Calculated properties

Within PBEsol, MnRh (space group Pm-3m) is found to have an a of 2.997 Å, a density of 9.737 g/cc, a mean nearest-neighbour (NN) spacing of 2.595 Å and a minimum distance between any two atoms of 2.595 Å. Experimentally, it has a = 3.044 Å (diffraction).
Within r2SCAN+D3(BJ), the neutral point defect V(In) in Al2InN3 (space group Cmc2_1, no. 36) (48-atom supercell) is found to have a total magnetic moment per cell of 3 Bohr magnetons and a largest local spin magnetic moment μ_spin of 0.508 Bohr magnetons.
Sr4H4Br3Cl (space group I4mm, no. 107) was studied in PBE, where its average electron effective mass equals 0.57 m₀.
Within PBEsol, the point defect Al(Si) (site 2 of 3) in NbSi3C4 (space group P3m1, no. 156) (1/12 substitution) is found to have a substitution energy E_sub of 0.5 eV.
Within LDA, the (110) surface of MgAg2Cd (space group Fm-3m) (9.3 Å film) is found to have a surface energy per unit area of 1.2 J/m^2.
The (010) surface of InGaAlAs3 (space group Imm2) (8.3 Å film) was studied in LDA, where its VBM depth below vacuum equals 5.2 eV.
Within PBE, WNb(010) (space group Cmmm, no. 65) (9.1 Å thick) is found to have a work function of 4.6 eV.
NiCu3(110) (space group Pmmm, no. 47) (6.1 Å thick) was studied in PBEsol (remark: doubtful), where its DOS within ~0.2 eV of E_F equals 0.479 states/eV per atom.